Calculated properties

[r2SCAN] AgFe2O4 (P2/m): average volume per atom = 13 Å³/atom
[r2SCAN] BeB2ON2 (Cmc2_1, orthorhombic): average volume per atom = 6 Å³/atom
[r2SCAN] CoSiSe (P2_1/c, monoclinic): average volume per atom = 15 Å³/atom
[PBE] rubidium hexafluoroantimonate (RbSbF6) (R-3, rhombohedral): average volume per atom = 18 Å³/atom
[r2SCAN] filled skutterudite CaFe4Sb12: average volume per atom = 23 Å³/atom
[r2SCAN] MgTaFe4 (F-43m, cubic): average volume per atom = 13 Å³/atom
[r²SCAN+rVV10] Li3RhGe (R3m, rhombohedral): average volume per atom = 14 Å³/atom
[r²SCAN+rVV10] chalcopyrite copper aluminum diselenide: average volume per atom = 21 Å³/atom [experimental value: volume = 21.54 Å³/atom (diffraction)]